Relaxed structures from a DFT study of Sn on S's site in Sb2S3 (Pnma)

They can include metastable forms and reference structures, such as a clean host or a free molecule. Learned potentials proposed many of the starting structures, and made any amorphous part.

A periodic cell (S35Sb24Sn, charge +6), relaxed in r2SCAN+rVV10 with forces of up to 0.13 eV/Å left:
60
Lattice="0 0 -11.2231 0 -11.4668 0 -11.522 0 0" pbc="T T T"
Sb -2.002 -6.689 -10.164
S -9.681 -1.453 -10.219
S -5.869 -1.303 -10.168
S -1.974 -1.274 -10.24
Sb -5.759 -6.642 -10.056
Sb -9.588 -6.726 -10.038
S -5.775 -9.109 -9.671
S -1.905 -9.109 -9.58
S -9.59 -9.085 -9.328
Sb -7.731 -2.599 -8.973
Sb -0.13 -2.537 -9.012
Sb -3.902 -2.394 -9.012
S -3.849 -6.28 -8.442
S -0.029 -6.285 -8.394
S -7.673 -6.271 -8.345
Sb -0.113 -8.61 -7.453
S -7.858 -0.612 -7.338
S -3.887 -0.531 -7.308
S -0.004 -0.549 -7.324
Sb -7.54 -8.603 -7.157
S -9.679 -3.7 -6.866
Sb -3.816 -8.486 -6.788
S -5.814 -3.636 -6.649
S -2.003 -3.488 -6.575
S -1.818 -7.407 -5.851
S -5.764 -7.215 -5.838
Sb -9.729 -1.525 -5.817
S -9.661 -8.107 -5.725
Sb -5.86 -1.337 -5.633
Sb -2.028 -1.213 -5.563
Sb -7.636 -4.639 -5.027
Sb -0.202 -4.644 -5.016
S -7.084 -10.263 -4.805
Sb -3.914 -4.62 -4.836
Sn -9.468 -10.395 -4.391
S -3.83 -9.792 -4.333
S -11.442 -2.369 -4.013
S -7.906 -2.35 -4.042
S -3.891 -2.33 -3.848
Sb -5.822 -8.698 -3.29
S -1.933 -5.186 -3.102
S -5.88 -5.144 -3.122
S -9.671 -5.194 -2.988
Sb -2.099 -8.532 -2.943
Sb -9.665 -7.594 -2.504
S -9.621 -10.823 -1.949
S -1.825 -10.777 -1.85
S -5.82 -10.804 -1.766
Sb -5.843 -3.128 -1.592
Sb -1.965 -3.148 -1.582
Sb -9.657 -3.081 -1.258
S -3.777 -7.888 -1.118
S -7.739 -7.738 -0.929
S -11.515 -7.759 -0.83
S -3.9 -4.18 -0.353
S -7.695 -4.263 -0.204
S -0.074 -4.265 -0.18
Sb -7.668 -10.151 -0.119
Sb -3.901 -10.217 -0.109
Sb -0.054 -10.188 -0.077

A periodic cell (S71Sb48Sn, charge +6), relaxed in r2SCAN+rVV10:
120
Lattice="0 11.4668 -11.2231 0 -11.4668 -11.2231 -11.522 0 -11.2231" pbc="T T T"
S -11.419 -0.515 -29.868
Sb -9.615 -1.398 -28.307
S -9.46 3.453 -28.182
Sb -11.489 -4.562 -27.278
S -6.899 1.21 -27.31
Sn -9.287 1.179 -26.925
S -11.359 -2.193 -26.48
S -7.77 -2.245 -26.519
S -9.581 -5.2 -25.568
S -9.6 6.266 -25.42
Sb -9.718 3.844 -25.036
S -9.62 0.689 -24.553
S -5.722 0.657 -24.21
Sb -9.563 -3.217 -23.963
Sb -5.793 -3.168 -23.987
S -7.723 3.693 -23.553
S -11.456 -4.316 -22.704
S -7.673 -4.327 -22.708
S -7.609 7.218 -22.72
Sb -7.727 1.359 -22.594
Sb -3.921 1.199 -22.478
Sb -9.66 -6.907 -21.563
Sb -5.719 4.708 -21.513
S -9.563 -1.375 -21.419
S -5.797 -1.358 -21.435
S -1.966 -1.376 -21.368
S -9.587 9.921 -21.437
Sb -9.619 4.756 -21.343
S -5.949 2.309 -20.856
S -9.618 2.382 -20.707
S -9.596 -9.177 -20.564
S -1.948 2.34 -20.584
Sb -11.453 -2.504 -20.173
Sb -7.676 -2.493 -20.163
Sb -3.875 -2.472 -20.164
Sb -7.588 8.807 -20.155
S -7.639 -6.307 -19.79
S -3.814 -6.258 -19.798
S -3.925 5.182 -19.831
S -11.457 -6.287 -19.743
S -7.679 5.244 -19.745
Sb -0.2 2.967 -18.712
S -7.721 10.873 -18.655
S -11.486 -0.549 -18.558
S -7.695 -0.537 -18.551
S -3.921 -0.505 -18.559
Sb -7.474 -8.506 -18.512
Sb -7.734 3.096 -18.299
Sb -3.96 3.101 -18.276
S -9.586 7.861 -18.072
S -5.712 7.862 -17.993
S -1.919 -3.374 -17.879
S -9.578 -3.512 -17.828
S -5.758 -3.47 -17.761
S -2.004 4.119 -17.19
S -5.659 -7.204 -17.133
S -9.637 4.251 -17.085
S -1.853 -7.157 -17.033
S -5.864 4.257 -17.043
Sb -1.997 -1.149 -16.851
Sb -5.692 10.11 -16.947
Sb -9.603 -1.254 -16.814
Sb -5.823 -1.172 -16.791
Sb -7.536 -4.571 -16.157
Sb -3.743 -4.528 -16.058
Sb -3.863 6.821 -16.067
Sb -7.656 6.864 -16.127
S -11.508 1.433 -15.756
S -7.787 1.402 -15.774
S -3.664 -9.978 -15.718
S -3.988 1.519 -15.689
S -11.502 -2.432 -15.079
S -3.75 -2.239 -15.092
S -3.859 9.102 -15.095
S -7.671 -2.384 -15.043
Sb -5.555 -8.787 -14.591
Sb -1.817 -8.851 -14.451
Sb -9.623 2.557 -14.505
Sb -5.927 2.601 -14.496
S -5.645 -5.187 -14.326
S -1.803 -5.135 -14.307
Sb -2.221 2.655 -14.294
S -1.955 6.186 -14.336
S -5.842 6.284 -14.333
S -1.839 0.529 -13.086
S -5.872 0.515 -13
S -1.903 -10.896 -12.943
S -9.638 0.549 -12.934
Sb -1.956 8.25 -12.89
Sb -5.721 -3.157 -12.84
Sb -1.829 -3.131 -12.71
Sb -9.612 -3.054 -12.487
S -3.8 3.404 -12.45
S -0.07 3.683 -12.181
S -0.001 -7.984 -12.053
S -3.783 -7.923 -12.106
S -7.708 3.467 -12.094
S -3.895 7.215 -11.555
S -3.743 -4.241 -11.544
S -0.058 7.215 -11.457
Sb -3.908 1.132 -11.333
Sb -0.078 1.319 -11.282
Sb -0.025 -10.324 -11.205
Sb -7.693 1.143 -11.215
Sb -1.954 -6.88 -10.444
Sb -5.911 4.589 -10.384
S -1.807 -1.376 -10.237
Sb -1.968 4.741 -10.21
S -5.685 -1.417 -10.141
S -5.597 2.262 -9.584
S -1.878 2.292 -9.649
Sb -3.749 -2.507 -8.961
Sb -0.082 8.876 -8.944
S -0.064 5.24 -8.518
S -3.711 -0.545 -7.387
Sb -0.005 3.077 -7.009
Sb -3.733 3.159 -7.039
S -1.884 -3.528 -6.578
Sb -1.869 -1.232 -5.605
Sb -0.072 -4.612 -4.983

A periodic cell (S71Sb48Sn, charge +5, atomic moments summing to 0.7 μB), relaxed in r2SCAN+rVV10:
120
Lattice="0 11.4668 -11.2231 0 -11.4668 -11.2231 -11.522 0 -11.2231" pbc="T T T"
Sb -9.517 -1.172 -28.051
S -7.615 1.482 -26.94
S -7.731 -2.271 -26.31
S -9.567 6.205 -25.561
S -9.652 -5.197 -25.527
Sb -9.39 2.593 -25.543
S -9.794 0.466 -24.353
S -5.703 0.493 -24.24
Sb -9.652 -3.161 -23.993
Sb -5.761 -3.176 -24.044
S -7.801 3.383 -23.723
S -11.513 -8.015 -23.392
S -7.712 -4.258 -22.777
S -7.662 7.217 -22.767
S -11.473 7.186 -22.662
Sb -3.846 1.118 -22.534
Sb -7.674 1.189 -22.479
Sb -11.488 -10.311 -22.426
Sb -9.631 -6.891 -21.74
Sb -5.659 4.588 -21.691
Sb -5.885 -6.775 -21.501
S -9.668 -1.399 -21.453
S -1.933 -1.537 -21.405
S -5.821 -1.429 -21.385
Sb -9.548 4.711 -21.429
S -9.559 10.079 -21.351
S -5.906 2.254 -20.868
S -9.612 2.315 -20.829
S -9.603 -9.131 -20.673
S -1.927 2.309 -20.667
Sb -7.741 -2.539 -20.206
Sb -7.634 8.991 -20.159
Sb -3.942 -2.638 -20.097
Sb -11.415 8.89 -20.075
S -3.923 5.176 -19.956
S -7.699 -6.242 -19.85
S -7.654 5.223 -19.842
S -3.869 -6.218 -19.729
S -11.455 5.225 -19.731
S -3.837 -0.565 -18.657
S -7.765 -0.568 -18.604
S -0.07 -0.507 -18.636
Sb -0.011 3.135 -18.64
S -7.602 10.95 -18.546
Sb -3.911 3.098 -18.43
Sb -7.691 -8.319 -18.327
Sb -11.491 3.051 -18.275
Sb -7.705 3.153 -18.32
S -1.937 -3.568 -17.992
S -5.783 -3.509 -17.924
S -9.596 8.07 -17.87
S -9.621 -3.526 -17.826
S -5.743 7.986 -17.782
S -9.646 -7.267 -17.184
S -1.992 4.089 -17.217
S -1.879 -7.272 -17.1
S -5.748 -7.226 -17.083
S -9.596 4.257 -17.078
S -5.793 4.288 -17.135
Sb -1.93 -1.344 -17.028
Sb -5.799 -1.26 -16.89
Sb -9.645 -1.233 -16.846
Sb -5.668 10.282 -16.8
Sb -11.411 -4.604 -16.242
Sb -3.951 6.896 -16.189
Sb -3.873 -4.61 -16.092
Sb -7.643 -4.638 -16.037
Sb -0.011 -4.58 -16.041
S -4.134 1.336 -15.971
Sb -7.726 6.899 -16.031
S -3.764 -10.088 -15.804
S -11.48 1.39 -15.779
S -7.708 1.431 -15.758
Sn -1.683 1.35 -15.433
S -3.832 -2.308 -15.174
S -7.661 -2.345 -15.091
S -0.066 -2.28 -15.135
S -3.804 9.091 -15.071
Sb -1.885 -8.949 -14.555
Sb -5.807 2.586 -14.568
Sb -5.651 -8.919 -14.528
Sb -9.599 2.543 -14.492
S -5.729 -5.22 -14.306
S -1.933 -5.237 -14.339
S -5.816 6.264 -14.33
S -1.897 6.221 -14.203
Sb -1.904 3.853 -13.798
S -1.876 -10.952 -12.978
S -1.977 0.465 -13.044
S -5.753 0.597 -12.968
S -9.58 0.536 -12.946
Sb -9.594 -3.219 -12.849
Sb -5.753 -3.167 -12.791
Sb -1.951 -3.212 -12.809
Sb -1.906 8.447 -12.378
S -3.825 -8.029 -12.207
S -7.671 3.516 -12.168
S -3.823 3.601 -12.249
S -0.019 3.577 -12.221
S -3.86 -4.309 -11.528
S -0.037 -4.302 -11.533
S -3.88 7.18 -11.479
Sb -0.06 1.161 -11.375
Sb -3.846 1.241 -11.28
Sb -7.647 1.226 -11.216
Sb -1.901 -6.92 -10.506
S -5.709 -1.361 -10.201
S -1.931 -1.405 -10.169
Sb -1.932 4.708 -10.082
S -5.688 2.343 -9.517
S -1.921 2.354 -9.407
Sb -0.029 -2.547 -8.956
Sb -3.832 -2.528 -8.941
S -0.036 -6.239 -8.718
S -0.005 -0.572 -7.357
S -3.818 -0.559 -7.342
Sb -3.832 3.092 -7.108
S -1.921 -3.517 -6.638
Sb -1.895 -1.27 -5.593
S -0.018 -2.416 -3.883

A periodic cell (S71Sb48Sn, charge +5, atomic moments summing to 0.7 μB), relaxed in r2SCAN+rVV10:
120
Lattice="0 11.4668 -11.2231 0 -11.4668 -11.2231 -11.522 0 -11.2231" pbc="T T T"
Sb -11.508 3.137 -29.89
Sb -9.528 -1.159 -28.054
S -7.604 1.493 -26.94
S -7.726 -2.26 -26.308
S -9.56 6.21 -25.57
S -9.648 -5.182 -25.526
Sb -9.381 2.604 -25.549
S -9.78 0.479 -24.356
S -5.694 0.511 -24.241
Sb -5.758 -3.171 -24.055
Sb -9.647 -3.146 -23.985
S -7.795 3.398 -23.727
S -11.501 -7.997 -23.396
S -11.518 3.591 -23.439
S -7.71 -4.247 -22.781
S -7.654 7.225 -22.771
S -11.468 7.191 -22.672
Sb -3.842 1.129 -22.536
Sb -7.667 1.209 -22.474
Sb -11.478 -10.296 -22.436
Sb -9.591 -6.882 -21.747
Sb -5.644 4.598 -21.682
Sb -5.854 -6.767 -21.494
S -9.658 -1.392 -21.451
S -1.925 -1.529 -21.409
S -5.812 -1.416 -21.384
Sb -9.542 4.73 -21.409
S -9.556 10.085 -21.366
S -5.9 2.267 -20.863
S -9.599 2.331 -20.827
S -9.585 -9.124 -20.681
S -1.906 2.322 -20.668
Sb -7.731 -2.524 -20.206
Sb -7.636 8.996 -20.167
Sb -3.931 -2.627 -20.103
Sb -11.417 8.898 -20.094
S -7.68 -6.232 -19.852
S -3.913 5.189 -19.948
S -7.648 5.246 -19.827
S -3.853 -6.215 -19.729
S -11.446 5.239 -19.722
S -3.83 -0.558 -18.658
S -11.52 -0.556 -18.577
S -7.758 -0.556 -18.603
S -0.056 -0.502 -18.64
S -7.606 10.954 -18.55
Sb -3.902 3.099 -18.441
Sb -7.669 -8.312 -18.322
Sb -11.482 3.057 -18.26
Sb -7.698 3.169 -18.316
S -1.928 -3.557 -17.991
S -5.776 -3.5 -17.918
S -9.593 8.078 -17.859
S -9.613 -3.516 -17.828
S -5.743 7.997 -17.787
S -9.628 -7.266 -17.192
S -1.976 4.06 -17.213
S -1.871 -7.253 -17.102
S -5.734 -7.213 -17.085
S -9.587 4.271 -17.069
S -5.78 4.288 -17.128
Sb -1.922 -1.332 -17.024
Sb -5.788 -1.249 -16.89
Sb -9.633 -1.222 -16.844
Sb -5.675 10.291 -16.8
Sb -11.403 -4.595 -16.251
Sb -3.962 6.903 -16.194
Sb -3.862 -4.587 -16.094
Sb -7.63 -4.627 -16.041
Sb -0.01 -4.566 -16.039
S -4.124 1.337 -15.974
Sb -7.739 6.915 -16.035
S -3.759 -10.069 -15.803
S -11.48 1.406 -15.782
S -7.698 1.437 -15.761
Sn -1.67 1.4 -15.464
S -3.817 -2.286 -15.176
S -7.656 -2.335 -15.091
S -0.065 -2.263 -15.138
S -3.805 9.097 -15.077
Sb -5.789 2.594 -14.581
Sb -5.648 -8.897 -14.523
Sb -1.883 -8.937 -14.549
Sb -9.592 2.548 -14.491
S -5.717 -5.206 -14.31
S -1.929 -5.223 -14.332
S -5.816 6.271 -14.336
S -1.894 6.229 -14.208
Sb -1.885 3.867 -13.786
S -1.959 0.496 -13.057
S -1.878 -10.942 -12.981
S -9.573 0.539 -12.956
S -5.731 0.602 -12.973
Sb -9.586 -3.214 -12.864
Sb -5.744 -3.154 -12.787
Sb -1.944 -3.199 -12.801
Sb -1.902 8.439 -12.397
S -3.822 -8.017 -12.205
S -7.659 3.522 -12.174
S -3.805 3.609 -12.249
S -3.854 -4.299 -11.52
S -0.031 -4.292 -11.528
S -3.878 7.186 -11.481
Sb -0.049 1.172 -11.384
Sb -3.817 1.248 -11.288
Sb -7.625 1.228 -11.228
Sb -1.877 -6.907 -10.503
S -5.712 -1.361 -10.202
S -1.926 -1.396 -10.168
Sb -1.914 4.712 -10.078
S -5.677 2.342 -9.531
S -1.905 2.357 -9.409
Sb -3.826 -2.518 -8.934
Sb -0.024 -2.532 -8.947
S -0.022 -6.223 -8.719
S -3.821 -0.548 -7.342
Sb -3.822 3.088 -7.097
S -1.916 -3.504 -6.652
Sb -1.894 -1.264 -5.602
S -0.013 -2.412 -3.888

A periodic cell (S35Sb24Sn, charge +4), relaxed in r2SCAN+rVV10 with forces of up to 0.10 eV/Å left:
60
Lattice="0 0 -11.2231 0 -11.4668 0 -11.522 0 0" pbc="T T T"
Sb -9.479 -6.791 -10.47
Sb -2.036 -6.795 -10.469
Sb -5.779 -6.822 -10.107
S -5.788 -1.452 -10.134
S -9.668 -1.36 -10.11
S -1.9 -1.365 -10.146
S -5.749 -9.256 -9.561
S -1.989 -9.151 -9.619
S -9.549 -9.147 -9.618
Sb -0.02 -2.822 -9.428
S -0.027 -6.106 -8.878
Sb -7.733 -2.533 -8.863
Sb -3.821 -2.518 -8.883
S -7.727 -6.347 -8.554
S -3.811 -6.354 -8.546
Sb -11.519 -8.415 -7.97
S -7.706 -0.521 -7.312
S -3.836 -0.509 -7.318
Sb -3.828 -8.58 -6.995
Sb -7.712 -8.578 -6.945
S -11.419 -11.168 -6.798
S -5.757 -3.435 -6.614
S -9.657 -3.331 -6.591
S -1.836 -3.322 -6.605
S -9.843 -7.525 -6.057
S -1.668 -7.646 -6.018
S -5.758 -7.278 -5.924
Sb -5.771 -1.147 -5.667
Sb -9.505 -1.161 -5.432
Sb -2.034 -1.183 -5.423
Sn -11.46 -9.434 -4.989
Sb -11.503 -4.532 -4.968
Sb -7.644 -4.592 -4.89
Sb -3.819 -4.605 -4.891
S -7.756 -9.951 -4.529
S -3.855 -9.935 -4.497
S -7.627 -2.372 -3.807
S -3.846 -2.354 -3.84
S -0.003 -2.349 -3.792
Sb -5.807 -8.844 -3.4
S -5.722 -5.231 -3.162
S -9.588 -5.255 -3.134
S -1.917 -5.249 -3.13
Sb -9.433 -8.687 -2.789
Sb -2.156 -8.693 -2.847
S -5.799 -10.975 -1.854
S -1.895 -10.944 -1.878
S -9.605 -10.941 -1.831
Sb -9.488 -3.207 -1.722
Sb -2.002 -3.201 -1.696
Sb -5.742 -3.264 -1.52
S -7.641 -8.058 -1.054
S -3.894 -8.103 -1.11
S -0.006 -8.02 -1.062
S -11.504 -4.252 -0.375
S -7.663 -4.327 -0.297
S -3.809 -4.32 -0.269
Sb -3.963 -10.404 -0.098
Sb -0.019 -10.342 -0.09
Sb -7.592 -10.388 -0.042

A periodic cell (S71Sb48Sn, charge +4), relaxed in r2SCAN+rVV10:
120
Lattice="0 11.4668 -11.2231 0 -11.4668 -11.2231 -11.522 0 -11.2231" pbc="T T T"
Sb -11.518 3.17 -30.497
S -11.487 0.303 -29.267
Sb -9.476 -1.096 -27.873
Sn -11.512 2.116 -27.511
Sb -11.509 -4.456 -27.332
S -7.671 1.558 -26.944
S -7.613 -2.281 -26.282
S -11.52 -2.242 -26.215
S -9.588 -5.173 -25.561
S -9.612 6.171 -25.578
Sb -9.389 2.717 -25.241
S -5.75 0.516 -24.291
S -9.628 0.508 -24.225
Sb -5.753 -3.216 -24.007
Sb -9.575 -3.146 -24.045
S -7.657 3.392 -23.502
S -11.512 3.416 -23.441
S -11.514 -4.22 -22.817
S -11.518 7.179 -22.775
S -7.685 7.177 -22.782
S -7.673 -4.295 -22.735
Sb -3.856 1.109 -22.666
Sb -11.518 -10.315 -22.636
Sb -7.611 1.138 -22.373
Sb -9.541 -6.846 -21.925
Sb -9.594 4.59 -21.565
Sb -5.668 4.617 -21.514
S -9.579 -1.439 -21.419
S -5.715 -1.434 -21.39
S -1.837 -1.347 -21.305
S -9.663 10.116 -21.315
S -9.6 -9.118 -20.882
S -1.928 2.349 -20.877
S -5.778 2.25 -20.772
S -9.562 2.263 -20.718
Sb -11.509 8.6 -20.638
S -11.519 -6.066 -20.234
Sb -11.51 -2.561 -20.199
Sb -7.653 -2.571 -20.18
Sb -3.772 -2.487 -20.091
Sb -7.729 8.978 -20.086
S -7.741 -6.362 -19.901
S -3.865 -6.249 -19.87
S -3.786 5.119 -19.899
S -7.669 5.226 -19.873
S -11.517 -0.547 -18.636
S -7.699 -0.535 -18.644
S -3.865 -0.481 -18.54
S -7.649 10.987 -18.537
Sb -7.673 3.143 -18.38
Sb -7.699 -8.481 -18.254
Sb -3.819 3.017 -18.302
S -9.593 -3.496 -17.885
S -5.779 -3.438 -17.835
S -1.847 -3.267 -17.795
S -5.731 8.03 -17.84
S -9.655 8.205 -17.79
S -9.792 -7.487 -17.262
S -1.732 3.977 -17.261
S -5.788 -7.202 -17.164
S -1.912 -7.178 -17.169
S -9.612 4.285 -17.168
S -5.732 4.262 -17.161
Sb -9.622 -1.228 -16.908
Sb -5.812 -1.145 -16.915
Sb -5.697 10.311 -16.895
Sb -2.041 -1.117 -16.631
Sb -11.51 -4.612 -16.182
Sb -7.61 -4.597 -16.116
Sb -3.79 -4.541 -16.068
Sb -7.705 6.93 -16.071
Sb -3.884 6.857 -16.11
S -3.816 -10.027 -15.868
S -7.709 1.442 -15.866
S -11.521 1.461 -15.861
S -3.855 1.552 -15.711
S -11.513 -2.377 -15.136
S -7.717 -2.369 -15.059
S -3.885 -2.276 -15.064
S -3.796 9.092 -15.062
Sb -5.68 -8.876 -14.59
Sb -1.924 -8.88 -14.614
Sb -9.6 2.596 -14.623
Sb -5.847 2.592 -14.587
S -5.705 -5.215 -14.356
S -5.793 6.24 -14.352
S -1.898 6.178 -14.355
S -1.915 -5.177 -14.336
Sb -2.162 2.694 -14.043
S -1.917 -10.962 -13.138
S -9.606 0.511 -13.141
S -5.782 0.514 -13.064
Sb -9.504 -3.222 -12.987
S -1.879 0.497 -13.008
Sb -2.01 8.245 -12.976
Sb -5.76 -3.215 -12.77
Sb -1.938 -3.147 -12.818
S -0.007 -7.993 -12.35
S -3.858 -8.033 -12.302
S -7.667 3.437 -12.301
S -3.866 3.383 -12.289
S -3.823 7.182 -11.553
S -3.84 -4.301 -11.512
Sb -7.68 1.113 -11.445
Sb -3.935 1.134 -11.152
Sb -0.009 1.135 -11.201
Sb -1.969 -6.861 -10.727
Sb -5.865 4.611 -10.297
Sb -1.947 4.593 -10.33
S -5.791 -1.439 -10.164
S -1.926 -1.443 -10.193
S -5.744 2.244 -9.553
S -1.96 2.26 -9.5
Sb -3.848 -2.573 -8.951
S -0.005 5.166 -8.671
S -3.813 -0.539 -7.418
Sb -3.843 3.132 -7.144
Sb -0.001 3.085 -7.094
S -1.913 -3.497 -6.664
Sb -1.887 -1.225 -5.695

A periodic cell (S35Sb24Sn, charge +6), relaxed in HSE06 with forces of up to 0.19 eV/Å left:
60
Lattice="0 0 -11.2231 0 -11.4668 0 -11.522 0 0" pbc="T T T"
Sb -2.012 -6.792 -10.457
Sb -9.475 -6.766 -10.444
Sb -5.77 -6.833 -10.106
S -5.773 -1.46 -10.121
S -9.67 -1.39 -10.094
S -1.895 -1.404 -10.135
S -5.718 -9.254 -9.565
S -9.661 -9.051 -9.511
S -1.871 -9.087 -9.488
Sb -0.021 -2.837 -9.424
S -0.032 -6.141 -8.85
Sb -7.74 -2.537 -8.871
Sb -3.807 -2.53 -8.884
S -7.695 -6.381 -8.549
S -3.813 -6.384 -8.546
Sb 0.001 -8.411 -7.965
S -7.707 -0.553 -7.301
S -3.82 -0.542 -7.308
S -11.403 -10.699 -7.078
Sb -3.802 -8.585 -7.103
Sb -7.721 -8.608 -7.01
S -9.646 -3.43 -6.607
S -5.759 -3.414 -6.593
S -1.844 -3.398 -6.602
S -9.896 -7.578 -6.154
S -1.595 -7.692 -6.093
S -5.75 -7.342 -5.945
Sb -5.762 -1.116 -5.729
Sb -9.466 -1.326 -5.452
Sb -2.05 -1.294 -5.45
Sn -11.417 -9.44 -4.951
Sb -7.633 -4.575 -4.922
Sb -3.862 -4.565 -4.908
Sb -0.009 -4.584 -4.9
S -7.768 -9.878 -4.506
S -3.873 -9.914 -4.447
S -7.727 -2.305 -3.9
S -3.781 -2.286 -3.908
S -11.517 -2.421 -3.766
Sb -5.815 -8.723 -3.534
S -5.748 -5.086 -3.183
S -9.556 -5.267 -3.134
S -1.962 -5.253 -3.134
Sb -2.19 -8.74 -2.814
Sb -9.434 -8.636 -2.712
S -1.893 -10.963 -1.833
S -9.606 -10.911 -1.801
S -5.821 -10.931 -1.809
Sb -9.519 -3.262 -1.709
Sb -1.986 -3.242 -1.693
Sb -5.745 -3.227 -1.417
S -7.683 -8.074 -0.952
S -3.83 -8.134 -1.027
S -0.005 -8.039 -1.013
S -11.518 -4.275 -0.357
S -7.651 -4.319 -0.277
S -3.833 -4.317 -0.263
Sb -4.02 -10.45 -0.112
Sb -7.572 -10.43 -0.075
Sb -0.017 -10.366 -0.124

A periodic cell (S35Sb24Sn, charge +5, net moment 1 μB), relaxed in HSE06:
60
Lattice="0 0 -11.2231 0 -11.4668 0 -11.522 0 0" pbc="T T T"
Sb -9.499 -6.798 -10.424
Sb -2.006 -6.808 -10.425
Sb -5.776 -6.841 -10.096
S -5.775 -1.454 -10.121
S -9.66 -1.391 -10.109
S -1.896 -1.402 -10.146
S -5.741 -9.262 -9.579
S -9.607 -9.113 -9.561
S -1.927 -9.131 -9.549
Sb -0.016 -2.843 -9.437
S -0.033 -6.119 -8.872
Sb -7.736 -2.534 -8.877
Sb -3.807 -2.526 -8.894
S -7.707 -6.385 -8.548
S -3.818 -6.394 -8.536
Sb -11.517 -8.466 -7.955
S -7.703 -0.549 -7.308
S -3.82 -0.542 -7.317
S -11.39 -10.843 -6.967
Sb -7.729 -8.592 -6.956
Sb -3.812 -8.581 -7.033
S -9.649 -3.387 -6.604
S -5.754 -3.418 -6.604
S -1.838 -3.369 -6.607
S -9.865 -7.548 -6.1
S -1.639 -7.686 -6.046
S -5.757 -7.323 -5.921
Sb -5.757 -1.129 -5.726
Sb -9.449 -1.276 -5.447
Sb -2.053 -1.267 -5.445
Sn -11.43 -9.426 -4.955
Sb -7.627 -4.57 -4.914
Sb -3.842 -4.574 -4.903
Sb -11.514 -4.544 -4.935
S -7.767 -9.921 -4.508
S -3.871 -9.93 -4.458
S -7.689 -2.313 -3.889
S -3.799 -2.303 -3.902
S -11.515 -2.389 -3.784
Sb -5.821 -8.807 -3.451
S -5.738 -5.104 -3.185
S -9.558 -5.243 -3.146
S -1.948 -5.233 -3.143
Sb -2.194 -8.72 -2.829
Sb -9.439 -8.65 -2.735
S -9.613 -10.909 -1.811
S -5.82 -10.944 -1.82
S -1.895 -10.941 -1.848
Sb -9.502 -3.237 -1.718
Sb -1.988 -3.222 -1.703
Sb -5.742 -3.224 -1.444
S -3.867 -8.124 -1.061
S -7.669 -8.073 -0.995
S -0.005 -8.032 -1.024
S -11.509 -4.255 -0.382
S -7.648 -4.314 -0.297
S -3.83 -4.305 -0.282
Sb -7.597 -10.398 -0.062
Sb -4.008 -10.414 -0.106
Sb -0.027 -10.348 -0.116

A periodic cell (S35Sb24Sn, charge +4), relaxed in HSE06 with forces of up to 0.11 eV/Å left:
60
Lattice="0 0 -11.2231 0 -11.4668 0 -11.522 0 0" pbc="T T T"
Sb -0.02 -10.184 -10.994
Sb -9.651 -6.84 -10.466
Sb -1.879 -6.841 -10.459
Sb -5.769 -6.709 -10.267
S -9.592 -1.427 -10.241
S -5.776 -1.354 -10.194
S -1.946 -1.427 -10.248
S -5.78 -9.199 -9.731
S -9.577 -9.127 -9.525
S -1.965 -9.118 -9.508
Sb -7.691 -2.511 -9.006
Sb -3.842 -2.503 -9.017
Sb -0.005 -2.496 -9.003
S -0.003 -6.219 -8.755
S -7.648 -6.3 -8.683
S -3.897 -6.289 -8.682
S -0.002 -0.484 -7.496
S -7.671 -0.505 -7.419
S -3.832 -0.5 -7.43
Sb -0.003 -8.239 -7.312
Sb -7.687 -8.297 -7.018
Sb -3.832 -8.294 -7.036
S -9.636 -3.469 -6.664
S -1.856 -3.469 -6.656
S -5.743 -3.41 -6.616
S -9.648 -7.179 -5.984
S -1.875 -7.194 -5.982
S -5.755 -7.138 -5.88
Sb -9.475 -1.194 -5.882
Sb -2.007 -1.178 -5.912
Sb -5.749 -1.242 -5.51
Sb -11.504 -4.558 -4.876
Sb -7.628 -4.53 -4.902
Sb -3.856 -4.529 -4.899
S -7.719 -9.84 -4.515
S -3.859 -9.838 -4.515
S -7.691 -2.262 -3.958
S -3.819 -2.271 -3.943
Sn -0.013 -11.327 -3.713
S -11.507 -2.387 -3.595
Sb -5.786 -8.789 -3.349
S -9.551 -5.206 -3.154
S -5.754 -5.164 -3.164
S -1.935 -5.209 -3.151
Sb -9.425 -8.753 -2.993
Sb -2.154 -8.758 -2.997
S -9.711 -10.95 -1.855
S -1.834 -10.952 -1.865
S -5.789 -10.865 -1.815
Sb -9.55 -3.264 -1.568
Sb -1.921 -3.26 -1.581
Sb -5.739 -3.222 -1.59
S -7.828 -8.073 -1.198
S -3.729 -8.077 -1.189
S -0.014 -7.985 -0.901
S -11.492 -4.301 -0.323
S -7.591 -4.31 -0.273
S -3.883 -4.304 -0.284
Sb -7.604 -10.299 -0.045
Sb -3.991 -10.298 -0.046
